According to GGA-PBEsol, the neutral Si vacancy in HfSiO4 (hafnium silicate) (space group Cmmm) (24-atom supercell, referenced to the pure elements) has a defect formation energy of 12.38 eV.

At the LDA level, α-lithium gallate (space group R-3m) shows a volume of 8.4 Å³ per atom. In the lab, LiGaO2 (Pna21) shows a volume of 10.75 Å³/atom (diffraction).

According to r²SCAN, ScIn3C3 (11-20) (space group P-6m2) (film 9.5 angstroms in thickness) has a mean distance to the nearest neighbour of 2.159 Å, a distance between the film's outermost nuclei of 7.751 Å and a shortest distance between two atoms of 2.098 Å.

At the PET-OMat-S (machine-learned potential) level, a neutral N vacancy (site 1 of 6) in InGaAl4N6 (space group P3m1) (36-atom cell, from the pure elements) shows a defect formation energy of 0.49 eV.

According to GGA-PBE, a (101) slab of CoSn2 (cobalt distannide) (space group I4/mcm) (film 6.1 angstroms in thickness) (remark: doubtful: it includes the strain energy of another functional's geometry) has a surface energy of 0.62 J/m².

At the PBE+D3(BJ) level, Br incorporated on the Se sublattice in Mo2SeTe3 (space group P3m1) (1/4 substitution) (remark: doubtful) shows a net spin moment of the cell of 0.275 μB and a largest spin moment on one atom of 0.073 μB.

At the LAK level, Cd2Zn3S3Se2 (space group R3m) (remark: doubtful: it includes the strain energy of another functional's geometry) shows an energy of formation of -0.90 eV per atom.

According to HSE, neutral antisite S on the Pb sublattice in galena (lead(II) sulfide) (simulation box of 32 atoms) (remark: doubtful) has a net spin moment of the cell of 2 μB.

At the GGA-PBE level, a (10-10)-oriented slab of Pd (palladium) (around 9 angstroms thick, outermost palladium swapped out for ruthenium) shows a density of states within about 0.2 eV of the Fermi level of 1.848 states/eV per atom.

At the GGA-PBEsol level, Se incorporated on the P sublattice (next to 3 Ga and 1 In) in InGa2P2As (space group P3m1) (1/8 substitution) shows a lattice constant a of 4.046 Å, a lattice constant c of 9.836 Å, a mean distance from the doped site to its 4 nearest neighbours of 2.631 Å and a change in volume per atom of 2.382 %.

At the PBE+rVV10L level, ReSTe (001) (space group F-43m) (film 10.2 angstroms in thickness) shows a work function of 4.66 eV.

According to revPBE+D3, an isolated sheet of In2TeSe (space group R3m) (2-layer slab) (remark: doubtful) has an electron affinity of 3.92 eV.

At the revPBE level, the neutral Li vacancy in a sheet of LiOH (lithium hydroxide) (24-atom supercell, referenced to the pure elements) (remark: doubtful: it includes the strain energy of another functional's geometry) shows a defect formation energy of 4.79 eV.

According to r²SCAN, Pb2Si4C5Ge (space group Cm) (remark: doubtful: a reported test of magnetic order or of stability may not show what is said of it) has a density of 5.185 g/cm³, a mean distance to the nearest neighbour of 1.967 Å, a lattice constant a of 21.14 Å, a lattice constant b of 3.120 Å, a lattice constant c of 6.404 Å and a β of the conventional cell of 90.66 °.

At the GGA-PBE level, Sb incorporated on the Si sublattice in TiTaSi2 (space group Immm) (1/16 substitution) shows a density of states within about 0.4 eV of the Fermi level of 0.504 states/eV per atom.

At the LDA level, Ba2ZrSnO6 (space group Fm-3m) shows a mean electron mass of 0.45 electron masses.